DFT results

formula, symmetry, system, measured, functional, remark, result
Zr2O, P312, "neutral Zr vacancy (site 1 of 2), 36-atom cell", -, vdW-DF3-opt1, -, electronic density of states near the Fermi level (within about 0.4 eV) 0.513 states/eV per atom
Mg5In2Sn2, -, "(001) slab, about 12 Å thick (on the ordered crystal's own axes), with Ga for the outermost In", -, HSE06, doubtful, electronic density of states near the Fermi level (within about 0.2 eV) 0.317 states/eV per atom
Sr2CaAu, "Pnma, no. 62", "(010) slab, 10.3 Å film", -, r²SCAN+SOC, -, electron work function 2.55 eV
Mg2Cd3SSe4, Cm, "neutral Mg vacancy (next to 3 S and 1 Se), 30-atom cell", -, HSE06, -, theoretical HOMO-LUMO gap 0.000 eV; maximum atom-resolved spin moment 0.329 μ_B
HfTaC2, P4/nmm, "(100) surface, 4.8 Å film", -, PBEsol, -, electron work function 3.85 eV
CoPt3, "P4/mmm, no. 123", "(110) slab, 7.7 Å film", -, r2SCAN, -, mean distance to the closest neighbouring atom 2.613 angstrom; film thickness t from the outermost nuclear positions 5.755 angstrom; shortest interatomic distance 2.553 angstrom
Hf5Te4, "I4/m, no. 87", "Na-on-Hf substitution (NaHf) (12-fold site), 1 in 15", -, r2SCAN, -, substitution energy E_sub 1.43 eV
YScInN3, "P4/nmm, no. 129", "(100) slab, 9.9 Å film", -, r²SCAN+rVV10, -, EA 3.10 eV
Y5Ir2O12, "C2/m, no. 12", -, -, optPBE-vdW, doubtful: it includes the strain energy of another functional's geometry, E_form -2.85 eV atom⁻¹
InGaAl2O6, "C2/c, no. 15", "(100) slab, 8.0 Å film", -, LDA, -, E_vac − E_VBM 7.62 eV
InMnTiS3, Cmcm, "neutral In vacancy, 36-atom cell", -, r2SCAN, not the ground state, electronic density of states near the Fermi level (within about 0.4 eV) 0.394 states/eV per atom; electron spin polarization in an energy window around EF -38.39 %; total spin moment per cell 21.61 μ_B; maximum atom-resolved spin moment 3.754 μ_B
AuIn2Sn2Sb, R-3m, -, -, HSE06, -, theoretical energy band gap 0.00 eV
Cs2WSBr5, "I4mm, no. 107", "As-on-S substitution (AsS), 1 in 4", -, PBEsol, -, substitution energy E_sub 1.58 eV
CuH3NCl, "I213, no. 199", "O-on-Cl substitution (OCl), 1 in 8", -, MACE-MPA-0 (machine-learned potential), -, substitution energy E_sub 1.67 eV
Nb7AlB6, P-1, far pair, -, PET-MAD-S 1.6 (machine-learned potential), "doubtful: the cell, or its vacuum, may be too small for this result", pair association energy (negative favors association) -0.154 eV
Zr6AuGa, "Pm-3, no. 200", "neutral Ga monovacancy (VGa), 32-atom cell, from the pure elements", -, r²SCAN+D3(BJ)-ATM, -, defect formation enthalpy ΔHf 4.45 eV
ordered LaGa0.8Al0.2, "P4/mmm, no. 123", "(110) slab, 10.5 Å film", -, PBEsol, -, surface energy 0.92 J m⁻²
Y5SiSe5, C2/m, "(100) surface, 18.2 Å film", -, MS-B86bl, -, theoretical energy band gap 0.00 eV
LiBaBi, "P63/mmc, no. 194", "(11-20) slab, 9.9 Å film", -, r2SCAN, -, surface energy 0.63 J m⁻²
TiSb, P213, -, "TiSb (P63/mmc): formation enthalpy = -126.6 kJ/mol, or -0.6561 eV/atom (powder, 298 K, high-temperature direct synthesis calorimetry)", LDA, doubtful: it includes the strain energy of another functional's geometry, E_form -0.56 eV atom⁻¹
ScZn2, "P-62m, no. 189", "W-on-Sc substitution (WSc), 1 in 9", -, rMS-RPBEl, -, electronic density of states near the Fermi level (within about 0.4 eV) 0.479 states/eV per atom
ordered Mg0.5Hg0.5Se, "I-42d, no. 122", "(110) slab, 4.2 Å film", -, r2SCAN, -, EA 3.79 eV
RuPtZnAl, "F-43m, no. 216", -, -, HSE06, -, electronic density of states near the Fermi level (within about 0.2 eV) 0.222 states/eV per atom; mean Fermi speed 10.30 10⁵ m/s
TiVWFe9, R3m, -, -, MS-B86bl, doubtful, electronic density of states near the Fermi level (within about 0.4 eV) 1.051 states/eV per atom; electron spin polarization in an energy window around EF -36.19 %; maximum atom-resolved spin moment 1.352 μ_B